Simulation summary

At the r2SCAN meta-GGA level, HfZr2S2Te2Se2 [Cm, monoclinic] shows a calculated Eg of 0.00 eV.
According to DFT-LDA, SrPb2Te3 [P-3m1, trigonal] has a calculated Eg of 1.11 eV.
Experimentally, bulk MoGe2 (phase not stated) has a band gap of 0 eV (metallic, no gap). According to HSE06 hybrid DFT, MoGe2 (0001) [P6222, hexagonal] (6.7-Å-thick slab) has a calculated Eg of 0.00 eV.
At the GGA-PBEsol level, VPd2Ag (1 1 0) [P4/mmm, tetragonal] (3.9-Å-thick slab) shows a calculated Eg of 0.00 eV.
According to r2SCAN meta-GGA, CaVAs2O8 [C2/m, monoclinic] has a calculated Eg of 0.64 eV.
According to TASK, an isolated sheet of CrSeBr [Pmmn, orthorhombic] (2-layer) has a calculated Eg of 0.00 eV.
According to HSE06 hybrid DFT, Ba2Cu4Zn5 (1 0 0) [C2/m, monoclinic] (5.1-Å-thick slab) has a calculated Eg of 0.00 eV.
According to HSE06 hybrid DFT, MgSi2O5 [Cmcm] has a calculated Eg of 6.27 eV.
According to HISS, Rb2AgRhCl6 (10-10) [P-3m1, trigonal] (12.0-Å-thick slab) has a calculated Eg of 3.66 eV.
At the GGA-PBEsol level, the (110) surface of Ti3GeC [Cmcm] (12.1 Å film) shows a calculated Eg of 0.00 eV.
According to HSE06 hybrid DFT, Ag7In3 (1 0 0) [C2/m, monoclinic] (7.3-Å-thick slab) has a calculated Eg of 0.00 eV.
According to r²SCAN+SOC, MgScRhPt [F-43m, cubic] has a calculated Eg of 0.00 eV.
According to HSE06 hybrid DFT, HNiOCl (11-20) [P63mc, hexagonal] (8.3-Å-thick slab) has a calculated Eg of 4.07 eV.
According to r2SCAN meta-GGA, BeAg2SnTeS3 [P1, triclinic] has a calculated Eg of 1.12 eV.
At the HSE06 hybrid DFT level, the (010) surface of Ag3Cd2BiO6 [C2/m] (5.1 Å film) shows a calculated Eg of 1.23 eV.
According to GGA-PBEsol, Sc5Bi4Te (1 0 0) [I4/m, tetragonal] (9.3-Å-thick slab) has a calculated Eg of 0.00 eV.
At the GGA-PBEsol level, AgPtCuAl5 [Cmcm, orthorhombic] shows a calculated Eg of 0.00 eV.
According to GGA-PBEsol, Ba2AuP [Fm-3m] has a calculated Eg of 0.57 eV.
According to HSE06 hybrid DFT, Na3LiO4 [Cm, monoclinic] has a calculated Eg of 4.07 eV.
According to r2SCAN meta-GGA, SrZn2AlSi (1 0 0) [I4mm, tetragonal] (6.4-Å-thick slab) has a calculated Eg of 0.00 eV.
According to r2SCAN meta-GGA, TiVCoAl (1 1 0) [F-43m, cubic] (4.2-Å-thick slab) has a calculated Eg of 0.00 eV.
According to r²SCAN+D4, UB2O6 [C2] has a calculated Eg of 2.78 eV.
According to DFT-LDA, the (100) surface of Cd3Zn2S5 [C2] (8.9 Å film) has a calculated Eg of 1.20 eV.
Measurements on SrTaNO2 (alloy, I4/mcm) find a band gap of 2.11 eV. At the HSE06 hybrid DFT level, SrTaNO2 [I4cm, tetragonal] shows a calculated Eg of 2.78 eV.